crystal; symmetry; system; functional; remark; highest phonon wavenumber at q = 0 (without LO–TO splitting) [cm^-1]; lab value
TlLi2Cl3; No. 71; -; PBEsol; without LO-TO splitting; 350; -
wurtzite InSb; P63mc; +1.8% shear strain between [1-100] and [0001]; rev-vdW-DF2; without LO-TO splitting; 168; unstrained InSb (F-43m): highest zone-centre phonon 179.5 cm⁻¹ (300 K, THz-TDS and far-FTIR reflectivity)
AlCu2; No. 12; -; PBEsol; without LO-TO splitting; 334; -
CdCu2GeSe3Te; No. 8; -0.5% uniaxial strain along [010]; r²SCAN; without LO-TO splitting; 255; -
strontium telluride; No. 194; at 3 GPa; PBEsol; without LO-TO splitting; 177; -
Cs4AuCuAs2; C2/m; +1.5% uniaxial strain along [100]; r²SCAN; without LO-TO splitting; 261; -
LuSi2NbO8; No. 119; -; PET-OMAD-S (machine-learned potential); without LO-TO splitting; 1021; -
Sc2SbSe; No. 123; on the lattice of In2SbSe; LDA; without LO-TO splitting; 202; -
Ga4P2AsSb; No. 156; +2% uniaxial strain along [1-100], other dimensions held; SG4; without LO-TO splitting; 356; -
Ni2ReTi3; No. 123; -3% uniaxial strain along [100]; HSE06; without LO-TO splitting; 325; -
RuBaAs; No. 129; -; PBEsol; without LO-TO splitting; 269; -
lithium tetraiodoaluminate; No. 82; -1% biaxial strain in the (100) plane; Hartree-Fock+SOC; without LO-TO splitting; 339; -
In7P2As2Sb3; No. 160; +2.4% uniaxial strain along [0001]; PET-OMat-S (machine-learned potential); without LO-TO splitting; 275; -
HfPd2Ag; P4/mmm; -; r²SCAN; without LO-TO splitting; 186; -
Mg7In; Fm-3m; -; LDA; without LO-TO splitting; 267; -
lithium aluminum disulfide; No. 115; -; LDA; without LO-TO splitting; 501; -
SnIn2ZnO6; No. 146; +1.2% uniaxial strain along [0001]; PBEsol; without LO-TO splitting; 606; -
Zn2Hg2CdTe5; No. 160; -; Stillinger-Weber (force field); without LO-TO splitting; 264; -
Au2MgSrSi2; No. 164; -; HSE06; without LO-TO splitting; 279; -
WC-type zirconium monosulfide; -; +1% biaxial strain in the (10-10) plane; r²SCAN; without LO-TO splitting; 316; -
Ag2ZnPbTe4; I-42m; at 4 GPa; PBEsol; without LO-TO splitting; 212; -
β-silver aluminum oxide; -; -; r²SCAN; without LO-TO splitting; 871; AgAlO2 (3-layer polytype, R-3m): highest zone-centre phonon 711 cm⁻¹ (powder, Raman)
Zn4Hg2MgO7; No. 160; -; MACE-MPA-0 (machine-learned potential); without LO-TO splitting; 552; -
CdAgCuGeS2Te2; No. 5; -; PET-OMat-S (machine-learned potential); without LO-TO splitting; 296; -